Calculated properties

WC gives Sn3GeSe4 in Imma (remark: doubtful: it includes the strain energy of another functional's geometry) a formation energy of -0.35 eV per atom. PBE gives NaTaS3 in R3c, No. 161 a formation energy of -0.95 eV per atom. SevenNet-0 (machine-learned potential) gives Ni6GeSi2 in P-62m, No. 189 a formation energy of -0.45 eV per atom. RPBE gives InGa6Sb7 in R3m, No. 160 a formation energy of -0.19 eV per atom. PBEsol predicts that CsSrF3 in Pm-3m, No. 221 has a formation energy of -3.42 eV per atom. PBE predicts that ordered In0.5Al0.5Sb in P3m1, No. 156 has a formation energy of -0.14 eV per atom. r²SCAN gives KTaS3 in R3m, No. 160 a formation energy of -1.20 eV per atom. PBE gives ZrTa3Nb4N8 in P3m1 a formation energy of -1.18 eV per atom. LDA gives GaAlN2 in C2/m (remark: doubtful: it includes the strain energy of another functional's geometry) a formation energy of -0.98 eV per atom. PBE predicts that CrP in P6_3/mmc, No. 194 has a formation energy of -0.52 eV per atom. Experimentally, CrP (Pnma) has a formation enthalpy of -124.2 kJ/mol (298.15 K, chemical vapour transport equilibria). PBEsol predicts that TiSi3O8 in I-42d, No. 122 (ordered, space group I-4) has a formation energy of -2.89 eV per atom. PBE predicts that HfMoC2 in P4/mmm, No. 123 has a formation energy of -0.43 eV per atom. PBE gives NaAu3O2 in P-3m1 a formation energy of -0.26 eV per atom. LDA gives CoNiPCl in P3m1, No. 156 (remark: doubtful: it includes the strain energy of another functional's geometry) a formation energy of -0.17 eV per atom. LDA gives In3B5N8 in P3m1, No. 156 a formation energy of -0.03 eV per atom. rSCAN gives NaPt2S3 in R-3m, No. 166 (remark: doubtful: it includes the strain energy of another functional's geometry) a formation energy of -0.73 eV per atom.